DFT results

At the DFT-PBEsol level, GaVO4 (I-4) (at 6 GPa) (remark: without LO-TO splitting) shows a maximum zone-center phonon frequency (no LO-TO splitting) of 882 cm^-1.
According to HISS, FrFeF6 (No. 148) has a V/N of 18.9 Å³ per atom.
At the DFT (LDA) level, HfZn3 (No. 221) shows an average DOS within approximately ±0.2 eV of the Fermi level of 0.592 states/eV per atom, an average Fermi velocity of 4.772 10⁵ m/s, an isotropic shear modulus μ (Hill approximation) of 53.69 GPa, a modulus of elasticity (Hill average) of 141.1 GPa, a second-order elastic constant C11 of 161.8 GPa and a second-order elastic constant C12 of 109.2 GPa.
At the HSE06+D3(BJ) level, CuC2N2Se2 (No. 2) (on the lattice of CuC2N2S2) shows a calculated band gap Eg of 1.28 eV.
According to DFT-r2SCAN, Cu3AsS4 (No. 121) has a formation energy per atom of -0.31 eV per atom. Experiment gives Cu3AsS4 (enargite, Pmn21) a formation enthalpy of -179 kJ/mol (298.15 K).
According to evGW0@r2SCAN, CuAgGa2S2Se2 (No. 1) has a calculated minimum vertical band gap of 1.304 eV.
According to DFT-PBEsol, CaCu3B2 (No. 191) (remark: without LO-TO splitting) has a maximum zone-center phonon frequency (no LO-TO splitting) of 486 cm^-1.
According to DFT-PBEsol, CsK2Au3Br6 (C2/m) has a ⟨ε∞⟩ of 2.522 and a directionally averaged long-wavelength refractive index of 1.588.
According to DFT-r2SCAN, CuAl2-type AgIn2 has an average DOS within approximately ±0.2 eV of the Fermi level of 0.380 states/eV per atom.
According to PET-OMat-S (machine-learned potential), CsMg2Cd2P3 (No. 99) has a formation energy per atom of -0.44 eV per atom.
According to r2SCAN+rVV10, Zr2Ni2GeSi (No. 99) has a calculated band gap Eg of 0.00 eV.
According to PET-OMat-S (machine-learned potential), ordered Mg0.5Zn0.5Se (No. 115) has a mixing energy relative to ZnSe and MgSe in the F-43m structure of 12.14 meV per atom.
At the LAK level, Th2N2Se (No. 164) (+2% uniaxial strain along [1-100]) shows a V/N of 21.2 Å³ per atom.
According to evGW@r2SCAN, GaAl3N2P2 (No. 6) (+3% uniaxial strain along [001]) has a calculated band gap Eg of 1.94 eV.
At the PET-MAD-S 1.6 (machine-learned potential) level, BaCuSbSe3 (No. 11) shows a formation energy per atom of -0.95 eV per atom.
According to DFT-r2SCAN, CaYAgTe3 (No. 63) has a V/N of 29.9 Å³ per atom.
According to DFT-r2SCAN, HfSi3CGe3 (Pmm2) (remark: without LO-TO splitting) has a maximum zone-center phonon frequency (no LO-TO splitting) of 674 cm^-1.
According to DFT-PBEsol, MnCo (Pm-3m) (+3.6% biaxial strain in the (110) plane) (remark: without LO-TO splitting) has a maximum zone-center phonon frequency (no LO-TO splitting) of 272 cm^-1.
At the DFT (LDA) level, Y3InZn2 (P4/mmm) shows an average DOS within approximately ±0.4 eV of the Fermi level of 0.802 states/eV per atom.
According to HSE06+D3, Se (C2221) has a lattice parameter along the a axis of 5.598 Å, a b of 8.881 Å, a c of 5.066 Å, a ρ_calc of 4.166 g/cm^3, a mean NN distance of 2.273 Å and an average nearest-neighbor distance for selenium atoms of 2.273 Å. Experiment gives Se (metallic, P3121) a density of 4.79 g/cm³ (298 K).
According to r2SCAN+D4, LuLi2GaS4 (I-4) has a static relative permittivity of 7.0.
According to DFT-HSE06, InGa3PSb3 (Cm) has a V/N of 22.8 Å³ per atom.
At the rSCAN level, SrAl2C2 (No. 164) (+1.6% biaxial strain in the (0001) plane) shows a V/N of 14.5 Å³ per atom.
At the DFT-r2SCAN level, Ti3Ta2NbW3Al3 (No. 35) shows an average DOS within approximately ±0.4 eV of the Fermi level of 0.529 states/eV per atom, a largest normal-mode wavenumber at the simulation cell's Brillouin-zone center of 334.1 cm^-1 and a mixing energy relative to TiNbWAl and TiTaWAl in the P4mm structure of 0.340 meV per atom.
At the DFT-PBEsol level, Sn7S5Se2 (No. 166) (on the lattice of Pb7S5Se2) (remark: without LO-TO splitting) shows a maximum zone-center phonon frequency (no LO-TO splitting) of 204 cm^-1.
At the DFT-r2SCAN level, Hf2TiTaN (No. 123) shows an average DOS within approximately ±0.2 eV of the Fermi level of 0.565 states/eV per atom, an isotropic shear modulus μ (Hill approximation) of 101.4 GPa, a modulus of elasticity (Hill average) of 255.8 GPa, a second-order elastic constant C11 of 298.0 GPa, a second-order elastic constant C12 of 107.7 GPa and a second-order elastic constant C13 of 132.6 GPa.
According to DD-RSH-CAM, Mg3Zn3GeO8 (No. 12) has a calculated band gap Eg of 5.94 eV.
At the LAK level, ScLiSSe (R3m) (remark: doubtful: it includes the strain energy of another functional's geometry) shows a formation energy per atom of -1.86 eV per atom.
According to GW (G₀W₀@r2SCAN), ZnTe (P6422) has a calculated minimum vertical band gap of 1.409 eV. Experimentally, ZnTe (sphalerite, F-43m) has a band gap of 2.25 eV (at Γ).
At the DFT-PBEsol level, ScVO4 (P2/c) shows a K0 of 165 GPa. Measurements on ScVO4 (zircon, I41/amd) find a bulk modulus of 178 GPa (300 K, high-pressure powder XRD).
At the PBEsol+D3(BJ) level, CuSi2P3 (Imm2) shows a V/N of 17.2 Å³ per atom.
According to TM, GeCu (No. 194) has an average DOS within approximately ±0.2 eV of the Fermi level of 0.334 states/eV per atom.